With rigid-ion Morse (force field), we obtain for ordered Zn<sub>2</sub>Si<sub>0.5</sub>Ge<sub>0.5</sub>O<sub>4</sub> [I-4] a bulk elastic modulus of 137 GPa.
Calculations on rock-salt plutonium monoselenide with PBEsol yield a bulk elastic modulus of 76 GPa. Experiment gives it a bulk modulus of 98 GPa (high-pressure experiment).
Calculations on CdSiSbAs [I212121] with PBEsol yield a bulk elastic modulus of 58 GPa.
With PBEsol, we obtain for Co2Pt3Ni4 [C2/m] a bulk elastic modulus of 246 GPa.